* GdRu4Sn4Sb2 (I-42m): r2SCAN meta-GGA enthalpy of formation -0.38 eV per atom
* CsMn(SCN)3 (P21/c): r²SCAN+rVV10 enthalpy of formation -0.28 eV per atom
* Mg5Nb4O15 (magnesium niobium oxide) (P-3c1): r2SCAN meta-GGA enthalpy of formation -2.79 eV per atom
* NaBi5Ta4O18 (sodium bismuth tantalum oxide) (Cm): HSE06 hybrid DFT enthalpy of formation -2.14 eV per atom
* Ba2Hf7O16 (barium hafnium oxide) (R-3): r2SCAN meta-GGA enthalpy of formation -3.70 eV per atom
* Y8Sc18GaN27 (P3m1): r²SCANh enthalpy of formation -2.00 eV per atom
* Sc5Ge2Te2 (Cmce): r²SCAN+rVV10 enthalpy of formation -1.12 eV per atom
* NiAl8Si7O28 (P1): r2SCAN meta-GGA enthalpy of formation -2.95 eV per atom
* Ca2Sn3O8 (calcium tin oxide) (C2/m): r²SCAN+rVV10 enthalpy of formation -2.40 eV per atom
* AgCoPO4 (P-1): r²SCAN+U enthalpy of formation -1.77 eV per atom
* Dy2Ni3Si5 (dysprosium nickel silicide) (Ibam): r2SCAN meta-GGA enthalpy of formation -0.82 eV per atom
* Ag16AlB15Se32 (I-4): r²SCANh enthalpy of formation -0.19 eV per atom
* Ba2ScRuO6 (barium scandium ruthenium oxide) (Fm-3m): r²SCAN+rVV10 enthalpy of formation -2.85 eV per atom
* Rb16Fe15VF48 (Fmmm): r²SCAN+U enthalpy of formation -2.80 eV per atom
* AgAlGeSe4 (I-4): r²SCAN+rVV10 enthalpy of formation -0.54 eV per atom
* Cu2GeTeS2 (Cmc21): r2SCAN meta-GGA enthalpy of formation -0.29 eV per atom
* Y5Ge3 (yttrium germanide) (P63/mcm): r2SCAN meta-GGA enthalpy of formation -0.93 eV per atom [observed: formation enthalpy = -719 kJ/mol, or -0.931 eV per atom (give or take 0.052, at 298 K)]
* PdInSb (palladium indium antimonide) (F-43m): r²SCAN+rVV10 enthalpy of formation -0.40 eV per atom
* intermetallic Ca3Au2Pb3 (P-62m): r2SCAN meta-GGA enthalpy of formation -0.66 eV per atom
* forsterite (dimagnesium silicate) (Pnma): r²SCANh enthalpy of formation -3.10 eV per atom [observed: formation enthalpy = -508.2 kcal/mol (olivine, 298 K)]
* Na2SiO3 (disodium metasilicate) (Cmc21): r2SCAN meta-GGA enthalpy of formation -2.56 eV per atom [observed: formation enthalpy = -1528 kJ/mol (crystalline state)]
* SrLa3Te4 (strontium lanthanum telluride) (Cmmm): r²SCAN+rVV10 enthalpy of formation -1.86 eV per atom
* Ge5TeSe4 (C2/m), spin-restricted: r²SCAN+rVV10 enthalpy of formation -0.20 eV per atom
* Cd3BeS4 (cadmium beryllium sulfide) (I-42m): HSE06 hybrid DFT enthalpy of formation -0.84 eV per atom